First-principles data

Task: estimate the HSE03 result for orthorhombic Ru2NbVO8 (ruthenium niobium vanadium oxide) (space group #71).
Answer: calculated E_g 0.0 eV

Q: What does PBE+D3(BJ) give for a 2D slab of α-SnO (4L)?
A: The calculated E_g is 0.2 eV.
Experimentally, SnO (P4/nmm) has an optical gap of 4.2 eV (nanostructure, 1 layer, electron energy-loss onset).

Q: What does HSE give for tetragonal ordered Hf0.5Ti0.5O2 (space group #125)?
A: The calculated E_g is 4.7 eV.
As measured, Hf0.5Ti0.5O2 (orthorhombic, Pbcn) has an optical gap of 3.42 eV (film, annealed, indirect allowed transition, XPS Hf:Ti 0.38:0.62, optical absorption).

Task: estimate the HSE result for a (010) slab of monoclinic Ge2Sb2Te5 (space group #8) (12.2 Å slab).
Answer: calculated E_g 0.8 eV
Experiment gives bulk Ge2Sb2Te5 (hexagonal, P-3m1) an optical gap of 0.5 eV.

Task: estimate the GGA-PBE result for the (001) surface of Ag2Se (space group P212121) (11.5 Å film).
Answer: calculated E_g 0.0 eV
In experiments on bulk Ag2Se (P212121), the band gap is 0.08 eV (293 K).

Task: estimate the RPBE result for a sheet of HfTaS2Se2.
Answer: calculated E_g 0.0 eV

Q: What does WC give for a (001) slab of orthorhombic FeS (iron sulfide) (space group #62) (11.1 Å slab) (remark: doubtful)?
A: The calculated E_g is 0.0 eV.
Experimentally, FeS (P-62c) has a band gap of 0.1 eV (p-type).

Q: What does GGA-PBEsol give for orthorhombic Cr8CN3 (space group #21)?
A: The calculated E_g is 0.0 eV.

Task: estimate the GGA-PBE result for InGaAl2N4 (space group P3m1).
Answer: calculated E_g 1.2 eV

Q: What does GGA-PBE give for a (11-20) slab of rhombohedral ordered CdS0.4Se0.2Te0.4 (space group #160) (4.3 Å slab)?
A: The calculated E_g is 2.1 eV.

Q: What does GGA-PBEsol give for monoclinic ordered BiSeI0.25Br0.75 (space group #6)?
A: The calculated E_g is 1.2 eV.

Task: estimate the r2SCAN+rVV10 result for B1 ScS.
Answer: calculated E_g 0.0 eV
As measured, ScS (Fm-3m) has a band gap of 0 eV (metallic, no gap).

Q: What does GGA-PBE give for monoclinic Ti5NiPd2Si8 (titanium nickel palladium silicide) (space group #6)?
A: The calculated E_g is 0.0 eV.

Task: estimate the WC result for HfScW2VMo (space group Cm).
Answer: calculated E_g 0.0 eV

Task: estimate the r²SCAN result for rhombohedral Al2CS (space group #160).
Answer: calculated E_g 1.2 eV

Task: estimate the GW (G0W0@PBE) result for tetragonal ZrO2.
Answer: calculated E_g 5.6 eV
Measurements on it find a band gap of 5.8 eV (tetragonal).

Q: What does LAK give for a 2D slab of ordered Bi2Te1.5S1.5?
A: The calculated E_g is 0.9 eV.

Task: estimate the HSE result for trigonal ZrSiC2 (space group #156).
Answer: calculated E_g 1.8 eV

Task: estimate the GGA-PBEsol result for a 2D slab of SiP.
Answer: calculated E_g 1.8 eV

Q: What does SCAN give for monoclinic W4NbMoC6 (tungsten niobium molybdenum carbide) (space group #8)?
A: The calculated E_g is 0.0 eV.

Q: What does LAK give for monoclinic Al6P4SbAs (space group #8)?
A: The calculated E_g is 1.8 eV.

Task: estimate the WC result for a (0001) slab of A-type Sc2O3 (16.7 Å slab).
Answer: calculated E_g 3.7 eV
When bulk Sc2O3 (Ia-3) is measured, the band gap is 5.7 eV.

Q: What does GGA-PBEsol give for a (10-10) slab of hexagonal LiC6 (lithium carbide) (space group #191) (3.7 Å slab)?
A: The calculated E_g is 0.0 eV.
In experiments on bulk LiC6 (P6/mmm), the band gap is 0 eV (a metal, no gap).

Task: estimate the revPBE+D3(BJ) result for a 2D slab of 6H-CdI2 (space group #164) (3L).
Answer: calculated E_g 2.6 eV
Measurements on bulk CdI2 (phase not stated) find a band gap of 3.48 eV.

Q: What does DFT-LDA give for a (11-20) slab of δ-WN (space group #187) (11.4 Å slab)?
A: The calculated E_g is 0.0 eV.

Task: estimate the RPBE result for a (11-20) slab of rhombohedral Ga2O3 (gallium oxide) (space group #148) (7.6 Å slab).
Answer: calculated E_g 2.2 eV
Experiment gives bulk Ga2O3 (C2/m) a band gap of 4.9 eV (bulk).

Q: What does AM05 give for rhombohedral RbLaO2 (rubidium lanthanum oxide) (space group #166)?
A: The calculated E_g is 3.5 eV.

Task: estimate the WC result for a (11-20) slab of ZrB2 (zirconium boride) (~9 Å thick).
Answer: calculated E_g 0.0 eV

Q: What does HSE06@PBE give for a (100) slab of tetragonal Li3PS4 (space group #121) (11.2 Å slab)?
A: The calculated E_g is 3.3 eV.

Task: estimate the PBE+D3(BJ) result for monoclinic HfS3 (hafnium sulfide) (space group #11).
Answer: calculated E_g 1.0 eV
When HfS3 (P21/m) is measured, the optical gap is 2.8 eV (ZrSe3 type, optical absorption).

Task: estimate the PW91 result for 2H-SiC (space group P63mc).
Answer: calculated E_g 2.3 eV
Experiment gives it a band gap of 3.2 eV (2H).

Task: estimate the GW (G0W0@PBEsol) result for monoclinic ordered Ga0.75Al0.25N (space group #6).
Answer: calculated E_g 3.4 eV
Experimentally, Ga0.75Al0.25N (alloy, amorphous) has an optical gap of 4.1 eV (film, from transmission cutoff near 300 nm, UV-visible transmission).